Computed values

Ge2Sb2Te5 (GST) [Cm], -1.5% [001] uniaxial strain by DFT (PBE) -> volume 31.9 Å³/atom
TaP (tantalum phosphide) [P-6m2] by PET-OMAD-S (machine-learned potential) -> volume 15.5 Å³/atom
Mg3HgSTe3 [Pmm2] by DFT (PBEsol) -> volume 30.8 Å³/atom
W3Ag [Pm-3m] by DFT (PBEsol) -> volume 15.6 Å³/atom
Mg2CuGeO4 [Cm], -0.75% [001] uniaxial strain by rev-vdW-DF2 -> volume 10.4 Å³/atom
Pb3Hf3N8 [Imm2] by DFT (PBE) -> volume 14.7 Å³/atom
Si2GeSn [P-4m2], +1% biaxial strain in the (110) plane by DFT (PBEsol) -> volume 24.4 Å³/atom
Nb2Se3 [P21/m], -0.5% biaxial strain in the (001) plane by SevenNet-0 (machine-learned potential) -> volume 20.8 Å³/atom [experiment: unstrained Nb2Se3 (P21/m): volume = 20.02 Å³/atom (diffraction)]
Hf2MoNb2N5 [I4mm] by DFT (PBE) -> volume 11.1 Å³/atom
hcp gold by PET-OMat-S (machine-learned potential) -> volume 18.0 Å³/atom [experiment: volume = 17.77 Å³/atom (diffraction)]
Cd2ZnS2Se [P3m1] by SevenNet-0 (machine-learned potential) -> volume 25.3 Å³/atom
alpha-chromium by r2SCAN meta-GGA -> volume 11.2 Å³/atom [experiment: volume = 11.99 Å³/atom (diffraction)]
GeHf3C3Sn [P3m1] by PET-OMat-S (machine-learned potential) -> volume 18.2 Å³/atom
Sc2InN3 [P-3m1] by r2SCAN+D3(BJ) -> volume 11.7 Å³/atom
PbTiO2Se [P4/mmm] by SevenNet-0 (machine-learned potential) -> volume 16.4 Å³/atom
Ga3PAsSb [Imm2] by DFT (PBEsol) -> volume 23.6 Å³/atom
SnGeSi4As8 [Pm] by PET-OMAD-S (machine-learned potential) -> volume 24.3 Å³/atom
ordered W0.5Mo0.5N [P-3m1] by PET-OMAD-S (machine-learned potential) -> volume 9.9 Å³/atom
Sr3AsBi [Pm-3m] by PET-OMat-S+D3(BJ) (machine-learned potential) -> volume 39.2 Å³/atom
ordered HgSe0.8Te0.2 [I-4m2], -3% [001] uniaxial strain by DFT (PBEsol) -> volume 29.9 Å³/atom
ordered Cd0.2Zn0.8Se [I-4m2] by DFT-LDA -> volume 22.9 Å³/atom
K5NaSe3 [P-62m] by SevenNet-l3i5 (machine-learned potential) -> volume 37.7 Å³/atom
TaZn3 [Pm-3m] by r2SCAN+rVV10 -> volume 14.6 Å³/atom
InTe2 [P-3m1], -2% (001) biaxial strain by DFT (PBE) -> volume 30.3 Å³/atom
BaSrHfTiO6 [F-43m], -2.25% (001) biaxial strain by DFT (PBEsol) -> volume 12.6 Å³/atom
Sr3FeN3 [P6_3/m] by PET-OMat-S (machine-learned potential) (remark: not the ground state) -> volume 19.7 Å³/atom
NbP (niobium phosphide) [I4_1md], +3% (110) biaxial strain by SevenNet-0 (machine-learned potential) -> volume 16.8 Å³/atom
Cu2GaAlO4 [P2/m] by DFT (PBEsol) -> volume 10.4 Å³/atom
MnTi2O4 spinel by CHGNet 0.3.0 (machine-learned potential) -> volume 11.5 Å³/atom
HfSi4C3Ge2 [R3m] by rev-vdW-DF2 -> volume 14.2 Å³/atom
SrMg2Pb [P4/mmm] by LAK -> volume 31.4 Å³/atom
HfPdSe4 [P2/m], +1.5% (100) biaxial strain by rev-vdW-DF2 -> volume 23.0 Å³/atom